Computed values

We ran MACE-MPA-0 (machine-learned potential) on MnCrTi2 in Fm-3m and found that its shear modulus (VRH average) is 59.55 GPa, its Hill-averaged Young's modulus is 157.4 GPa, its elastic tensor component C11 is 281.0 GPa, its elastic tensor component C12 is 80.08 GPa, its elastic tensor component C44 is 41.37 GPa and its Poisson's ratio (Voigt–Reuss–Hill average) is 0.322. In experiments on Mg3Sb2 (P-3m1), the volume is 26.18 Å³/atom (diffraction). When alpha-magnesium antimonide is calculated with LDA, the mean atomic volume is 25.1 Å³/atom. We ran PBEsol on ordered Mg₀.₄Zn₀.₆O in #160 (at 1.5 GPa) and found that its mean atomic volume is 11.7 Å³/atom. We ran mBJ on AlGaIn₂O₆ in #8 and found that its electron effective mass m* is 0.35 mₑ. We ran AM05 on O3-MoLiO₂ and found that its mean atomic volume is 8.9 Å³/atom. In experiments on unstrained InSe (γ, R3m), the bulk modulus is 24 GPa (single crystal, single-crystal XRD). When indium monoselenide (InSe) in #58 (on the lattice of InS) is calculated with MACE-MPA-0 (machine-learned potential), the incompressibility is 49 GPa. We ran PBE+D3(BJ) on Al2AsSb in P-4m2 (+2% uniaxial strain along [110], other dimensions held) and found that its calculated lowest direct band-gap energy E_dir is 0.648 eV. We ran PET-MAD-S 1.6 (machine-learned potential) on Pd₂Pt₂GeSi in #8 (remark: doubtful) and found that its incompressibility is 165 GPa. We ran MACE-MPA-0 (machine-learned potential) on Ba3HfZr2O9 in P4/mmm and found that its shear modulus (VRH average) is 89.05 GPa, its Hill-averaged Young's modulus is 223.7 GPa, its elastic tensor component C11 is 290.8 GPa, its elastic tensor component C12 is 84.09 GPa, its elastic tensor component C13 is 83.59 GPa and its elastic tensor component C33 is 290.2 GPa. When a 2D sheet of vanadium disulfide (VS₂) (+0.75% uniaxial strain along a shortest lattice vector) is calculated with PBEsol, the work function φ is 5.99 eV. We ran PBEsol on a sheet of PbSn3O4 (remark: doubtful) and found that its valence band maximum below the vacuum level is 4.77 eV. We ran LDA on hafnium disulphide (HfS₂) in #29 and found that its mean atomic volume is 18.6 Å³/atom. When a 2D sheet of ordered GeSe₀.₅Te₀.₅ is calculated with rev-vdW-DF2, the valence band maximum below the vacuum level is 4.47 eV. Experimentally, unstrained PtTe2 (P-3m1) has a volume of 24.43 Å³/atom (diffraction). When 1T-platinum ditelluride (-2% biaxial strain in the (10-10) plane) is calculated with PBE+D3(BJ), the mean atomic volume is 23.5 Å³/atom. When GeScInTe₄ in #67 is calculated with PBE, the E_form is -0.46 eV atom⁻¹. When 1H-AlCaSi is calculated with PBE+rVV10L, the mean atomic volume is 22.1 Å³/atom. We ran r²SCAN on GaInAu₂O₄ in #12 and found that its mean atomic volume is 13.3 Å³/atom. We ran rigid-ion Morse (force field) on SnGeSi2O8 in Cmmm (-0.8% biaxial strain in the (001) plane) and found that its mean atomic volume is 9.4 Å³/atom. We ran PBE on Hf5NbC3N3 in P3m1 (+0.5% biaxial strain in the (0001) plane) and found that its perpendicular strain ε⊥ along the (0001) normal is -0.334 %. When ZnTe (F-43m) is measured, the electronic permittivity is 7.4. We ran PBE on cubic zinc telluride (remark: doubtful) and found that its average electronic part of the relative permittivity is 9.073. We ran PBE on WMoAl10 in P312 and found that its mean atomic volume is 15.5 Å³/atom. When ordered In₀.₂₅Ga₀.₇₅Sb in #160 is calculated with PET-OMAD-S (machine-learned potential), the shear modulus (VRH average) is 23.50 GPa, the Hill-averaged Young's modulus is 60.19 GPa, the elastic tensor component C11 is 81.74 GPa, the elastic tensor component C12 is 29.97 GPa, the elastic tensor component C13 is 24.44 GPa and the elastic tensor component C33 is 90.12 GPa. We ran PBEsol on β-Zn₂BaP₂ and found that its E_form is -0.68 eV atom⁻¹. We ran PBEsol on SnHfO4 in Pnc2 (on the lattice of SnGeO4) (remark: without LO-TO splitting) and found that its top zone-centre optical mode is 868 cm^-1. In experiments on unstrained BaTiO3 (tetragonal perovskite, P4mm), a = 3.99, c = 4.04 Å. In experiments on unstrained BaTiO3 (tetragonal, P4mm), the density is 6000 kg/m³. We ran PBEsol on tetragonal BTO in #99 (+1.5% biaxial strain in the (100) plane) and found that its length of lattice vector c is 4.097 Å, its crystallographic density Dx is 6.000 g cm⁻³, its average nearest-neighbor distance is 2.085 Å, its smallest first-neighbour distance of oxygen is 1.833 Å, its distance from oxygen to the furthest atom in its first coordination sphere is 2.015 Å and its perpendicular strain ε⊥ along the (100) normal is -0.986 %. We ran MACE-MPA-0 (machine-learned potential) on Nb₂LiCsO₆ in #155 and found that its mean atomic volume is 13.7 Å³/atom. We ran HSE06@PBE on Li2NbBiO6 in R-3 (-3% biaxial strain in the (11-20) plane) and found that its calculated band gap Eg is 3.20 eV. We ran PBEsol on HfTiO4 in Pnc2 (+1.2% biaxial strain in the (001) plane) and found that its mh* (harmonic average over directions) is 1.547 mₑ, its E_strain is 3.632 meV/atom and its average in-plane stress (σxx + σyy)/2 (tensile > 0) is 4.314 GPa. When a 2D sheet of tungsten telluride (WTe₂) is calculated with revPBE, the electron affinity is 3.58 eV. We ran HSE06 on PZT 50/50 (Pb₂ZrTiO₆) in #25 (+1% biaxial strain in the (001) plane) and found that its calculated lowest direct band-gap energy E_dir is 3.616 eV. We ran PBEsol on klockmannite CuSe in P63/mmc (at 5 GPa) and found that its DOS near EF (about ±0.4 eV) is 0.305 states/eV per atom. When LuAlO3 in Imma is calculated with LAK (remark: doubtful: it includes the strain energy of another functional's geometry), the E_form is -3.58 eV atom⁻¹.